Simulation summary

[MACE-MPA-0 (machine-learned potential)] Sr2Cu [C2/m], neutral Cu vacancy, 36-atom cell, Cu-rich: energy of formation = 0.5 eV
[PBEsol+DMFT] MoP2 [P21]: calculated bandgap = 0.0 eV [observed: MoP2 (orthorhombic Cmc21): band gap 0 eV (metallic, no gap)]
[HSE06] monoclinic NbYO₄ [P2/c]: lattice parameter a = 5.095 Å, length of lattice vector b = 5.434 Å, cell parameter along the c axis = 5.294 Å, D_calc = 5.599 g/cc, average nearest-neighbor distance = 1.959 Å, ∠(a, c) of the conventional cell = 95.97 degrees [observed: NbYO4 (β-fergusonite, C2/c): density 5.57 g/cm³ (calculated from cell)]
[r2SCAN] YHf2Zr3N6 [C2/m], (100) surface, 13.7 Å film: work function Φ = 2.2 eV
[PBEsol] triclinic Cu₁₃Ni₂(001) [P-1], 13.9 Å thick film: work function Φ = 4.6 eV
[r2SCAN] monoclinic In₄As₃PS₈Se₈ [C2]: volume = 28 Å^3/atom
[r²SCAN+rVV10] Tl4PbTe3 [I4/mcm]: calculated largest spacing between adjacent energy levels near the Fermi level = 0.401 eV, calculated HOMO-LUMO gap = 0.401 eV [observed: band gap 0.19 eV (tetragonal, single crystal, ellipsometry / UV-vis diffuse reflectance)]
[HISS+SOC] Ti2NbZn3 [P4/mmm], (110) surface, 6.0 Å film: calculated bandgap = 0.0 eV
[HSE06] tetragonal Pt₃NiSi₄Ge₄ [P4/mmm]: calculated bandgap = 0.0 eV
[PET-OMat-S (machine-learned potential)] monoclinic Ag₃Te [C2/m], neutral missing silver atom (v_Ag) (site 2 of 3), Te-rich limit, 32-atom supercell: energy of formation = -0.1 eV
[r²SCAN+D3(BJ)-ATM] tetragonal AlScN₂ [P4mm], neutral missing aluminum atom (v_Al) (site 1 of 3), cell size N_atoms = 48 (remark: doubtful: the moment doesn't fit the electron count, so bands are partly filled on this k-mesh): net μ_spin per cell = 1.165 μ_B, largest local magnetic moment (spin contribution) = 0.164 μ_B
[LDA] cubic V₂HfO₇ [Pa-3], iridium substitutional on vanadium (Ir_V), 1-in-8 replacement (remark: doubtful): calculated largest spacing between adjacent energy levels near the Fermi level = 1.029 eV
[rev-vdW-DF2] monoclinic Mo₅Si₃ [C2/c], magnesium substitutional on molybdenum (Mg_Mo) (15-fold site), 1-in-20 replacement (remark: doubtful: it includes the strain energy of another functional's geometry): ΔE_sub = 1.3 eV
[r2SCAN] rhombohedral Zn₇S₄Te₃ [R3m], cadmium substitutional on zinc (Cd_Zn) (site 7 of 7), 1-in-21 replacement: lattice parameter a = 4.049 Å, cell parameter along the c axis = 69.58 Å, mean distance between the dopant and its 4 nearest neighbours = 2.733 Å, change in average atomic volume = 1.117 %
[r²SCAN+SOC] tetragonal TiHf₂Mg₂ [I4/mmm]: N(E) within ~0.4 eV of E_F = 0.719 states/eV per atom
[HSE06] Mg3RuRh2Sn3 [P-62m], (10-10) surface, 13.0 Å film: work function Φ = 4.3 eV
[HSE06] triclinic MnVS₄ [P-1] (remark: doubtful: the run may have ended in a false, metastable or unconverged electronic or spin state): calculated bandgap = 0.0 eV
[PET-OMat-S (machine-learned potential)] CaLa2Zn [Immm]: volume = 32 Å^3/atom
[PBEsol] tetragonal In₂ZnGeN₄(100) [I-42m], 9.5 Å thick film: surface energy per unit area = 2.4 J/m^2
[optB88-vdW] Pt₂Sn₂TiSe₁₀, neutral missing selenium atom (v_Se) (next to 1 Pt and 2 Sn) in a sheet, 30-atom host supercell, chemical potentials taken from the elemental phases (remark: doubtful: it includes the strain energy of another functional's geometry): energy of formation = 1.4 eV
[r²SCAN+D3(BJ)+SOC] trigonal Ti₂WC₂Si [P3m1]: N(E) within ~0.4 eV of E_F = 0.379 states/eV per atom
[r²SCAN+rVV10] monoclinic ZrTl₄S₄ [C2/m], cesium substitutional on thallium (Cs_Tl) (4-fold site), 1-in-12 replacement: lattice parameter a = 14.11 Å, length of lattice vector b = 3.852 Å, cell parameter along the c axis = 10.64 Å, mean distance between the dopant and its 4 nearest neighbours = 3.306 Å, change in average atomic volume = 3.164 %
[AK13] ZnIn2MnO6 [R3]: largest local magnetic moment (spin contribution) = 3.001 μ_B
[HSE06] Heusler GaPd₂Sc(110), 20.0 Å thick film: work function Φ = 3.9 eV